Compound & Symmetry & Case & experiment & Functional & Remark & Result \\
\hline
Ga8Te2Se5S & P3m1 & - & - & PBE+D3(BJ) & - & harmonic mean of the directional hole effective masses 0.275 mₑ \\
SrTiO$_3$ (strontium titanium oxide) & Imma & - & SrTiO3 (cubic, Pm-3m): formation enthalpy = -1684 kJ/mol & r2SCAN meta-GGA & - & E$_f$ -3.5 eV/atom \\
Zn$_3$P$_2$ (zinc phosphide) & Pn$\bar{3}$m & - & - & DFT-LDA & doubtful & DOS near E$_F$ (about ±0.2 eV) 0.148 states/eV per atom \\
Si$_5$C$_3$Ge$_2$ & Cm & [001] axis strained uniaxially by +2.4% & - & DFT (PBEsol) & - & lattice constant a 12.13 angstrom; cell parameter along the b axis 3.108 angstrom; unit-cell parameter c 8.856 angstrom; D$_{calc}$ 3.839 g/cc; average nearest-neighbor distance ⟨d$_{NN}$⟩ 2.012 angstrom; smallest first-neighbour distance of carbon 1.860 angstrom \\
HfSnO$_4$ (hafnium tin oxide) & Cmmm & - & - & SCAN & without LO-TO splitting & highest-frequency Γ mode without LO–TO splitting 793 cm^-1 \\
rock-salt ScS & - & biaxially strained by +4.5% in the (111) plane & - & r2SCAN meta-GGA & - & DOS near E$_F$ (about ±0.2 eV) 0.519 states/eV per atom; ⟨v$_F$⟩ 7.126 10⁵ m/s; strain energy 32.91 meV per atom; mean in-plane stress (negative in compression) 6.670 GPa \\
Mo$_4$AlC$_3$ (molybdenum aluminum carbide) & P6$_3$/mmc & - & - & optB88-vdW & - & calculated band gap E$_g$ 0.0 eV \\
SnTiS$_2$Se$_2$ & C2/m & [010] axis strained uniaxially by +3% & - & DFT-LDA & - & DOS near E$_F$ (about ±0.2 eV) 0.298 states/eV per atom \\
Pt-Ni-Cu compound PtNiCu & P3m1 & - & - & DFT (PBEsol) & - & volume per atom 13 A^3/atom \\
FePt$_3$B$_4$ (iron platinum boride) & Pm & fixed FeNi$_3$B$_4$ cell & - & DFT (PBEsol) & - & calculated band gap E$_g$ 0.0 eV \\
Pt2Ni2SiGe3 & Pm & - & - & DFT (PBEsol) & - & D$_{calc}$ 10.94 g/cc; average nearest-neighbor distance ⟨d$_{NN}$⟩ 2.377 angstrom; lattice constant a 5.473 angstrom; cell parameter along the b axis 3.521 angstrom; unit-cell parameter c 5.939 angstrom; lattice angle β of the conventional cell 90.26 degrees \\
LaY$_2$LuO$_6$ (lanthanum yttrium lutetium oxide) & P3m1 & [0001] axis strained uniaxially by +3% & - & DFT (PBE) & - & volume per atom 14 A^3/atom \\
zinc-blende NbN & - & - & - & DFT (PBE) & without LO-TO splitting & highest-frequency Γ mode without LO–TO splitting 422 cm^-1 \\
AuBr (gold bromide) & - & 2D sheet, uniaxial strain of +3% in the sheet plane, transverse to the shortest primitive vector & - & TPSS & - & strain energy 0.755 meV per atom; uniaxial stress (tension positive) 0.197 N/m \\
SrRuO$_3$ (strontium ruthenium oxide) & I4/mcm & +3% strain along the [110] axis, no transverse cell relaxation & unstrained SrRuO3 (Pnma): band gap = 0 eV (a metal, no gap) & DFT (PBE) & - & calculated band gap E$_g$ 0.0 eV \\
calcite-type VBO$_3$ & R$\bar{3}$c & - & a = 4.573, c = 14.32 Å (diffraction) & DFT (PBEsol) & - & D$_{calc}$ 4.120 g/cc; average nearest-neighbor distance ⟨d$_{NN}$⟩ 1.510 angstrom; lattice constant a 4.609 angstrom; unit-cell parameter c 14.43 angstrom; avg. NN distance at the V site (6 neighbors) 2.016 angstrom \\